Calculated properties

optB88-vdW gives NiAlF6 (No. 148) a total magnetic moment per atom of 0.13 μB per atom.
LDA gives RuAl3 (No. 194) a V/N of 14.9 Å3/atom.
PBEsol gives Hf3FeCo2 (No. 164) a density of states N(E) averaged over approximately EF ± 0.4 eV of 0.757 states/eV per atom, a DOS spin polarization near EF of 12.60 % and a highest spin magnetic moment among all atomic sites of 0.889 μB.
SCAN predicts that AuCo2Sn2 (No. 51) has a total magnetic moment per atom of 0.25 μB per atom.
HSE06+D3 gives ordered ZrS0.2Se1.8 (No. 156) (at 1.5 GPa) a relative volume variation of -5.452 %.
r2SCAN+rVV10 predicts that Cs2MnCl4 (No. 139) (remark: not the ground state) has a total magnetic moment per atom of 0.71 μB per atom.
PBEsol predicts that Hf3Zr2N4 (No. 12) (at 5 GPa) has a V/N of 12.5 Å3/atom.
HSE06+D3 predicts that C10H8BCl2N2 (No. 2) (at 4 GPa) has a V/N of 9.3 Å3/atom. When C10H8BCl2N2 (P-1) at ambient pressure is measured, the volume is 11.18 Å³/atom (100 K, diffraction).
r2SCAN gives Zr3Ga3Al2 (No. 47) (+1.5% biaxial strain in the (100) plane) a V/N of 18.5 Å3/atom.
vdW-DF-C09 predicts that NaGaSbH (No. 186) has a theoretical minimum direct band gap of 0.957 eV.
SOGGA predicts that AgSbH6 (No. 123) (P4/mmm order with 33% unlike pairs) has a density of states N(E) averaged over approximately EF ± 0.4 eV of 0.146 states/eV per atom and an energy relative to the ordered Fm-3m structure of 68.60 meV atom⁻¹.
LDA predicts that Ga6PAs5 (No. 5) (+2% uniaxial strain along [100]) (remark: doubtful: the gap is so narrow that the bands may be inverted) has a hole effective mass (harmonic mean over directions) of 0.049 m0.
PBEsol predicts that Co2RhNi2Al5 (No. 38) (-0.5% biaxial strain in the (010) plane) has a density of states N(E) averaged over approximately EF ± 0.2 eV of 0.512 states/eV per atom, a strain energy of 0.722 meV atom⁻¹ and an average in-plane stress (σxx + σyy)/2 (tensile > 0) of -2.022 GPa.
PET-OMat-S (machine-learned potential) predicts that Ru7Mn3 (No. 156) has a minimum optical phonon frequency ω_min at the Γ point (imaginary modes negative) of 52.78 cm^-1.
HSEsol gives Ta4Co7Ag (No. 166) (-3% uniaxial strain along [1-100], other dimensions held) a density of states N(E) averaged over approximately EF ± 0.4 eV of 0.546 states/eV per atom, a DOS spin polarization near EF of 14.19 % and a highest spin magnetic moment among all atomic sites of 2.083 μB.
HSE06 gives HfV2WO10 (No. 75) a theoretical minimum direct band gap of 2.562 eV and a median energy of optical transitions of 7.492 eV.